Computed values

Crystal	Symmetry	System	experiment	Functional	Remark	Result
Sn4TeBr6	R3, no. 146	-	-	r2SCAN+rVV10	-	magnetic moment 0.00 μ_B/atom
In2SeS2	R-3m, no. 166	-	-	r2SCAN+rVV10	-	formation enthalpy -0.71 eV per atom
Hf2ZrC3	Immm, no. 71	-	-	r2SCAN	-	formation enthalpy -1.05 eV per atom
M'-type yttrium orthotantalate	-	-	YTaO4 (C2/c): band gap 5.0 eV (transmittance)	r2SCAN	-	calculated smallest direct band-gap energy E_g,dir 4.97 eV
Sc2Mg3Si3	P63/mcm, no. 193	-	-	r2SCAN	-	B_0 70 GPa
LiMgInTe3	C2221	-	-	HSE06+D3	-	calculated E_g 2.59 eV
SmTaO4	C2/c	-	optical gap 3.68 eV (diffuse reflectance)	HSE06	4f levels left out	calculated E_g 5.68 eV
Sc2Se2S	R-3m	-	-	r2SCAN+rVV10	-	D_calc 4.06 g cm⁻³; cohesion energy 5.36 eV per atom
Ba5Mo4O15	P-3m1	-	-	r2SCAN	-	B_0 128 GPa
BaYAgSe3	Cmcm, no. 63	-	-	r2SCAN	-	electronic part of the relative permittivity at the r²SCAN level 6.50
C-type scandium sesquioxide	-	non-spin-polarized	Sc2O3 (Ia-3): band gap 6.0 eV (approximate)	r2SCAN	-	calculated smallest direct band-gap energy E_g,dir 4.44 eV
Mg2Co5SiB2	P4/mbm	(210) surface, no spin	-	r2SCAN	-	specific surface energy 2.62 J/m²
LaPdAsO	R-3m, no. 166	-	-	r2SCAN	-	formation enthalpy -2.01 eV per atom
tricalcium tellurate	R3, no. 146	-	-	r2SCAN	-	D_calc 4.27 g cm⁻³; energy above the lowest-energy combination of other phases 32 meV/atom; cohesion energy 5.14 eV per atom
CsCu5O3 (11-26) surface	R-3m, no. 166	-	-	r2SCAN+U+rVV10	may be polar	specific surface energy 0.80 J/m²
Hf10Ta2Be4CdSi8Te4	C2/m, no. 12	-	-	r2SCAN+rVV10	-	magnetic moment 0.00 μ_B/atom
Cd(HF)F2·H2O (0 1 0) surface	Cmc21, no. 36	-	-	HSE06, as a correction to r2SCAN+rVV10	-	HSE06 ionization potential 9.84 eV; EA (HSE06, most stable surface) 4.06 eV
GeSi2	C2221	-	-	r2SCAN+rVV10	-	B_0 81 GPa
chalcopyrite-type zinc germanium diphosphide	-	-	-	TASK	-	calculated offset of the lowest direct gap above the band gap from the TASK meta-GGA 0.34 eV
Ag13Cu10Te3I21	Pmm2, no. 25	-	-	r2SCAN+rVV10	-	B_0 27 GPa
TaPd10Cu4	Immm, no. 71	-	-	r2SCAN	-	B_0 186 GPa
Sr2Hf3Zn7	P-3m1, no. 164	-	-	r2SCAN+rVV10	-	D_calc 7.26 g cm⁻³; energy above the lowest-energy combination of other phases 12 meV/atom; cohesion energy 3.23 eV per atom; N(E_F) 0.46 per eV per atom
NaIn3Se3	Pnnm, no. 58	-	-	r2SCAN+rVV10	-	formation enthalpy -0.77 eV per atom
Co2GeO6	P42/mnm, no. 136	-	-	r2SCAN	-	D_calc 5.99 g cm⁻³; cohesion energy 4.68 eV per atom; N(E_F) 0.176 per eV per atom